First-principles data

crystal  symmetry  system  measured  functional  formation energy [eV per atom]
YAG (Y3Al5O12)  Ia-3d  -  formation enthalpy -7177 kJ/mol (298 K, calorimetry)  r2SCAN  -3.58
Pd2AgAs6  Pca21  -  -  r2SCAN  -0.15
ZrTa2  P-3m1, no. 164  -  -  r2SCAN  0.12
Pt2As  I4/mmm  -  -  r2SCAN  -0.18
Hf2Ti7VN10  Pm, no. 6  no spin  -  r2SCAN  -1.84
TaRh2Pt  P4/mmm  no spin  -  r2SCAN  -0.72
WMoS4  Pm, no. 6  -  -  vdW-DF3-opt2  -0.94
Na2Li4LaSb2As  R3m, no. 160  -  -  r²SCAN+rVV10  -0.90
Pt4Ge3Te5  P1  no spin  -  r²SCAN+rVV10  -0.41
MnSiO3  C2/c, no. 15  -  MnSiO3 (P-1): formation enthalpy -1320.9 kJ/mol (298 K)  r²SCAN+U  -2.71
MnPd15Se32  P1, no. 1  -  -  r²SCAN+rVV10  -0.32
KCuO2  Pnma  -  -  r²SCAN+U  -1.12
Zr5CTe3  C2/m, no. 12  -  -  r2SCAN  -0.87
CdSiP2  I-42d  -  formation enthalpy -108.8 kJ/mol  r2SCAN  -0.29
Pt2Ta4N3  P63/mmc  -  -  PBEsol  -1.03
ZnTa3Se6  P6322  -  -  r2SCAN  -0.87